- ScYNa2Se4 in P2/m, No. 10, S_{Se} defect (next to 3 Na, 2 Sc and 1 Y), 6.25% S-doped: r2SCAN+D3(BJ) calculated largest Eg near the Fermi energy 1.843 eV, calculated ε(lowest unoccupied) − ε(highest occupied) 1.843 eV
- PtTiO4 in I41md, No. 109, N_{O} defect (next to 2 Pt and 1 Ti), 1 out of 24: HSE06 calculated largest Eg near the Fermi energy 2.334 eV, calculated ε(lowest unoccupied) − ε(highest occupied) 2.334 eV, total spin moment ms of the cell 1 μ_B, maximum site-projected spin moment 0.592 μ_B
- Ba3SiO in Imma, No. 74: HSE03 calculated largest Eg near the Fermi energy 0.263 eV, calculated ε(lowest unoccupied) − ε(highest occupied) 0.263 eV; vs experiment: Ba3SiO (orthorhombic inverse perovskite, Pnma): band gap 0.62 eV (ceramic, 300 K, diffuse reflectance)
- Zn2GeTe4 in I-42m, No. 121: HSE06 calculated largest Eg near the Fermi energy 1.306 eV, calculated ε(lowest unoccupied) − ε(highest occupied) 1.306 eV